compound  symmetry  case  theory  result  lab value
Ga2BP3  P3m1  -2.25% biaxial strain in the (0001) plane  DFT-r2SCAN  length of lattice vector a 3.565 Å; lattice parameter c 9.108 Å; crystal density 4.028 g/cm³; mean nearest-neighbour distance 2.142 Å; shortest bond length from P to its first coordination sphere 1.962 Å; largest P–ligand distance in the first coordination shell 2.344 Å  -
Zn2Si  Fm-3m, no. 225  -  DFT-r2SCAN  length of lattice vector a 5.839 Å; crystal density 5.299 g/cm³; mean nearest-neighbour distance 2.529 Å; shortest bond length from Zn to its first coordination sphere 2.529 Å; largest Zn–ligand distance in the first coordination shell 2.529 Å  -
Ir3Ga2B  Pmm2, no. 25  -  DFT-r2SCAN  length of lattice vector a 2.832 Å; b-axis lattice constant 2.914 Å; lattice parameter c 9.604 Å; crystal density 15.23 g/cm³; mean nearest-neighbour distance 2.394 Å  -
La3LuO6  P3m1  -  DFT-HSE06  length of lattice vector a 3.844 Å; lattice parameter c 12.08 Å; crystal density 7.387 g/cm³; mean nearest-neighbour distance 2.351 Å; shortest bond length from Lu to its first coordination sphere 2.164 Å; largest Lu–ligand distance in the first coordination shell 2.260 Å  -
LaCu2InO4  P-3m1, no. 164  (0001) in-plane biaxial strain of +3%  DFT-HSE06  length of lattice vector a 3.704 Å; lattice parameter c 11.21 Å; crystal density 5.546 g/cm³; mean nearest-neighbour distance 1.949 Å; shortest bond length from Cu to its first coordination sphere 1.811 Å; largest Cu–ligand distance in the first coordination shell 1.818 Å  -
Cd4SnSe5  I4/mmm  +1% uniaxial strain along [110]  DFT-r2SCAN  length of lattice vector a 4.080 Å; lattice parameter c 28.68 Å; crystal density 6.703 g/cm³; mean nearest-neighbour distance 2.824 Å; shortest bond length from Sn to its first coordination sphere 2.866 Å; largest Sn–ligand distance in the first coordination shell 2.933 Å  -
LaPdMnGe2  F222  -  DFT-PBEsol  length of lattice vector a 5.985 Å; b-axis lattice constant 5.992 Å; lattice parameter c 10.42 Å; crystal density 7.917 g/cm³; mean nearest-neighbour distance 2.654 Å; average distance from Pd to its 4 nearest neighbors 2.505 Å  -
Mg2Zn2SeS3  C2  -  DFT-r2SCAN  length of lattice vector a 12.44 Å; b-axis lattice constant 5.613 Å; lattice parameter c 5.605 Å; crystal density 3.360 g/cm³; mean nearest-neighbour distance 2.384 Å; β (conventional cell) 116.5 °  -
RbNaMg2As2  P4mm, no. 99  -  DFT-HSE06  length of lattice vector a 4.472 Å; lattice parameter c 8.152 Å; crystal density 3.126 g/cm³; mean nearest-neighbour distance 2.925 Å; average distance from Mg to its 4 nearest neighbors 2.705 Å  -
barium zincate (BaZnO2)  Cmcm, no. 63  under 10 GPa  DFT-r2SCAN  length of lattice vector a 3.394 Å; b-axis lattice constant 11.73 Å; lattice parameter c 5.743 Å; crystal density 6.818 g/cm³; mean nearest-neighbour distance 2.127 Å; shortest bond length from Ba to its first coordination sphere 2.675 Å  -
Pb3CdSSe3  Imm2, no. 44  (001) in-plane biaxial strain of +0.5%  r2SCAN+rVV10  length of lattice vector a 4.123 Å; b-axis lattice constant 8.592 Å; lattice parameter c 12.23 Å; crystal density 7.689 g/cm³; mean nearest-neighbour distance 2.775 Å; shortest bond length from Pb to its first coordination sphere 2.689 Å  -
wurtzite BAs  P63mc  -  DFT-r2SCAN  length of lattice vector a 3.367 Å; lattice parameter c 5.578 Å; crystal density 5.197 g/cm³; mean nearest-neighbour distance 2.067 Å; shortest bond length from B to its first coordination sphere 2.067 Å; largest B–ligand distance in the first coordination shell 2.087 Å  BAs (zincblende, F-43m): density = 5.22 g/cm³ (300 K)
HfZrS3Te  P3m1  +0.75% biaxial strain in the (0001) plane  r2SCAN+D3(BJ)  length of lattice vector a 3.754 Å; lattice parameter c 12.18 Å; crystal density 5.511 g/cm³; mean nearest-neighbour distance 2.614 Å; shortest bond length from S to its first coordination sphere 2.528 Å; largest S–ligand distance in the first coordination shell 2.585 Å  -
tetragonal platinum(II) oxide  -  -  DFT-r2SCAN  length of lattice vector a 3.128 Å; lattice parameter c 5.301 Å; crystal density 13.52 g/cm³; mean nearest-neighbour distance 2.050 Å; average distance from O to its 4 nearest neighbors 2.050 Å  a = 3.04, c = 5.34 Å (tetragonal), density = 14.1 g/cm³
MgZnSSe  Pmm2, no. 25  under 2 GPa  DFT-r2SCAN  length of lattice vector a 3.939 Å; b-axis lattice constant 3.976 Å; lattice parameter c 5.623 Å; crystal density 3.784 g/cm³; mean nearest-neighbour distance 2.387 Å; shortest bond length from Se to its first coordination sphere 2.430 Å  -
In2Ga2SSe3  Cm, no. 8  -  HSE06+D3  length of lattice vector a 16.86 Å; b-axis lattice constant 3.826 Å; lattice parameter c 6.673 Å; crystal density 4.967 g/cm³; mean nearest-neighbour distance 2.461 Å; β (conventional cell) 97.60 °  -
Mg4SSe3  Pm-3m, no. 221  under 6 GPa  DFT-r2SCAN  length of lattice vector a 5.269 Å; crystal density 4.157 g/cm³; mean nearest-neighbour distance 2.635 Å; shortest bond length from S to its first coordination sphere 2.635 Å; largest S–ligand distance in the first coordination shell 2.635 Å; ΔV/V0 -7.109 %  -
hafnium molybdate (HfMo2O8)  P-3m1, no. 164  (0001) in-plane biaxial strain of -1.2%  HSE06+D3  length of lattice vector a 5.755 Å; crystal density 4.612 g/cm³; mean nearest-neighbour distance 1.767 Å; shortest bond length from Mo to its first coordination sphere 1.689 Å; largest Mo–ligand distance in the first coordination shell 1.772 Å  -
Ga2Sc2AlN5  R3m, no. 160  under 6 GPa  DFT-r2SCAN  length of lattice vector a 3.023 Å; lattice parameter c 36.83 Å; crystal density 5.577 g/cm³; mean nearest-neighbour distance 2.119 Å; shortest bond length from Ga to its first coordination sphere 2.099 Å; largest Ga–ligand distance in the first coordination shell 2.132 Å  -
HfCoNiSi3  R3m  at 4 GPa  DFT-r2SCAN  length of lattice vector a 3.835 Å; lattice parameter c 19.94 Å; crystal density 7.462 g/cm³; mean nearest-neighbour distance 2.328 Å; shortest bond length from Co to its first coordination sphere 2.312 Å; largest Co–ligand distance in the first coordination shell 2.531 Å  -
NaCaLaF6  P3, no. 143  -  DFT-r2SCAN  length of lattice vector a 6.056 Å; lattice parameter c 3.758 Å; crystal density 4.396 g/cm³; mean nearest-neighbour distance 2.336 Å; shortest bond length from Na to its first coordination sphere 2.310 Å; largest Na–ligand distance in the first coordination shell 2.343 Å  -
Rb2SnZn2Te4  C2/m, no. 12  -  DFT-r2SCAN  length of lattice vector a 16.93 Å; b-axis lattice constant 4.497 Å; lattice parameter c 8.687 Å; crystal density 4.972 g/cm³; mean nearest-neighbour distance 2.943 Å; β (conventional cell) 109.9 °  -
Ti2Pt2Ni2InAl  P-4m2, no. 115  under 9 GPa  DFT-r2SCAN  length of lattice vector a 4.170 Å; lattice parameter c 6.447 Å; crystal density 11.04 g/cm³; mean nearest-neighbour distance 2.589 Å; shortest bond length from Pt to its first coordination sphere 2.557 Å; ΔV/V0 -4.404 %  -
ReNCl4  I4  at 6 GPa  r2SCAN+rVV10  length of lattice vector a 7.601 Å; lattice parameter c 3.902 Å; crystal density 5.038 g/cm³; mean nearest-neighbour distance 2.072 Å; shortest bond length from Re to its first coordination sphere 1.671 Å; largest Re–ligand distance in the first coordination shell 1.671 Å  ReNCl4 (I4) at ambient pressure: a = 8.267, c = 4.051 Å (crystal structure determination)
VZn2Ga  P4/mmm, no. 123  -  DFT-r2SCAN  length of lattice vector a 3.755 Å; lattice parameter c 3.883 Å; crystal density 7.626 g/cm³; mean nearest-neighbour distance 2.655 Å  -
AuInSn  P42/mmc, no. 131  -  DFT-r2SCAN  length of lattice vector a 4.655 Å; lattice parameter c 6.759 Å; crystal density 9.762 g/cm³; mean nearest-neighbour distance 2.876 Å  -
NaCa2InBr6  R3  -  DFT-r2SCAN  length of lattice vector a 7.639 Å; lattice parameter c 19.80 Å; crystal density 3.472 g/cm³; mean nearest-neighbour distance 2.929 Å; average distance from Ca to its 6 nearest neighbors 2.899 Å  -
Ag2Zn2AlGaTe6  P1  at 3 GPa  DFT-HSE06  length of lattice vector a 7.480 Å; b-axis lattice constant 7.488 Å; lattice parameter c 7.537 Å; crystal density 5.851 g/cm³; mean nearest-neighbour distance 2.604 Å; shortest bond length from Al to its first coordination sphere 2.541 Å  -
ThTeF2  Pmmn, no. 59  -2.4% [001] uniaxial strain  DFT-HSE06  length of lattice vector a 4.213 Å; b-axis lattice constant 5.849 Å; lattice parameter c 6.229 Å; crystal density 8.603 g/cm³; mean nearest-neighbour distance 2.638 Å; shortest bond length from Te to its first coordination sphere 3.210 Å  -
LiSn2I5  C2, no. 5  -1% [100] uniaxial strain  DFT-r2SCAN  length of lattice vector a 14.01 Å; b-axis lattice constant 6.351 Å; lattice parameter c 9.951 Å; crystal density 4.566 g/cm³; mean nearest-neighbour distance 2.995 Å; shortest bond length from I to its first coordination sphere 2.892 Å  -
AlBN2  Cm, no. 8  -  rev-vdW-DF2  length of lattice vector a 11.34 Å; b-axis lattice constant 2.675 Å; lattice parameter c 4.910 Å; crystal density 3.114 g/cm³; mean nearest-neighbour distance 1.592 Å; β (conventional cell) 109.5 °  -
HfPdAgAl  F-43m, no. 216  under 10 GPa  DFT-r2SCAN  length of lattice vector a 6.342 Å; crystal density 10.93 g/cm³; mean nearest-neighbour distance 2.746 Å; shortest bond length from Hf to its first coordination sphere 2.746 Å; largest Hf–ligand distance in the first coordination shell 2.746 Å; ΔV/V0 -5.646 %  -